Simulation summary

Compound; Symmetry; System; Method; Remark; Result; measured
Ge3Si3N8; P-6; +2.4% biaxial strain in the (0001) plane, other dimensions held; DFT (PBEsol); -; "mean nearest-neighbour distance 1.791 Å; distance from silicon to the closest atom in its first coordination shell 1.765 Å; maximum distance from Si to its first-shell neighbors 1.774 Å"; -
WSbI; P-6m2; -; rev-vdW-DF2; -; heat of formation 0.48 eV/atom; -
SiO₂; P6₂22, hexagonal; +1% uniaxial strain along [0001]; non-SCC DFTB (tight binding); -; average volume per atom 13.0 Å^3/atom; unstrained SiO2 (P6222): volume = 13.23 Å³/atom (diffraction)
InGaAl2O6; R3; -1.2% biaxial strain in the (0001) plane; PBE0@PBE; -; computed direct band gap 5.635 eV; -
PbSnO₃; P4mm, tetragonal; -; DFT-LDA; doubtful; directionally averaged hole effective mass (harmonic mean) 1.674 m₀; -
rhombohedral BaTiO₃; -; -; GW (G₀W₀@LDA); -; computed bandgap 4.34 eV; BaTiO3 (tetragonal, P4mm): band gap = 3.2 eV (approximate)
BaTi₂SnO₆; Fm3̄m, cubic; -; SevenNet-0 (machine-learned potential); -; average volume per atom 12.7 Å^3/atom; -
Ga2SeS; R3m; at 1.5 GPa; HSE06@PBE; -; computed direct band gap 1.875 eV; -
CaAl2Si2-type BaCd2As2; P-3m1; -; DFT (PBE); -; "G_Hill 26.06 GPa; E_Hill 65.45 GPa; elastic stiffness coefficient c11 85.53 GPa; elastic stiffness coefficient c12 25.71 GPa; elastic stiffness coefficient c13 25.60 GPa; elastic stiffness coefficient c33 77.23 GPa"; -
InAlO₃; Cm, monoclinic; -; revPBE+D3; -; average volume per atom 11.3 Å^3/atom; -
Mn2AlAs3; P-6m2; -; MACE-MPA-0 (machine-learned potential); -; average volume per atom 17.3 Å^3/atom; -
HfS₂; -; two-dimensional (2D) nanosheet; r2SCAN meta-GGA; -; "unit cell dimension a 3.649 Å; mean nearest-neighbour distance 2.548 Å; thickness t measured between outermost atomic centres 2.866 Å"; -